| Compound | Space group | System | Functional | Remark | Result | experiment |
|---|---|---|---|---|---|---|
| AgInSeTe | R3m | - | PBEsol | doubtful | mean Fermi speed 3.456 10⁵ m/s | - |
| InTe | - | ultrathin sheet, on the lattice of InSe | HSE06@PBE | - | computed bandgap energy 1.81 eV | - |
| Pd7Al | No. 225 | - | rev-vdW-DF2 | - | average DOS within approximately ±0.2 eV of the Fermi level 1.367 states/eV per atom | - |
| LaInTeSe | R3m | - | mTASK | - | orientationally averaged effective hole mass (harmonic average) 0.238 m0 | - |
| Mg4Pd3Cu | Cmmm | - | optPBE-vdW | doubtful: it includes the strain energy of another functional's geometry | relative energy vs. I4/mmm ordering 0.024 meV/atom | - |
| YZr2Au4Zn | No. 166 | - | TM | doubtful: it includes the strain energy of another functional's geometry | E_f -0.45 eV per atom | - |
| La2Y3PdPt | No. 2 | +1.5% biaxial strain in the (001) plane | HSE06 | - | computed bandgap energy 0.00 eV | - |
| ordered Hf0.5Zr0.5C | No. 187 | - | WC | - | computed bandgap energy 0.00 eV | - |
| Mn5Si2Al | No. 139 | - | rVV10 | - | stiffness matrix element C13 182.2 GPa; stiffness matrix element C33 283.9 GPa; stiffness matrix element C44 136.3 GPa; highest spin magnetic moment among all atomic sites 1.575 μ_B; magnetocrystalline anisotropy energy (positive for an easy axis) -0.061 meV/atom; K_MCA (> 0 for an easy axis) -0.852 MJ/m³ | - |
| CrRu3 | No. 44 | - | LDA | - | computed bandgap energy 0.00 eV | - |
| MgNi2 | No. 62 | - | PBEsol | - | average volume per atom 12.3 Å³ per atom | MgNi2 (P63/mmc): volume = 13.29 Å³/atom (diffraction) |
| ordered Sn0.375Ge0.625Se | No. 1 | - | LDA | doubtful: it includes the strain energy of another functional's geometry | total energy minus that of the Cm configuration in which 75% of pairs are unlike 0.872 meV/atom | - |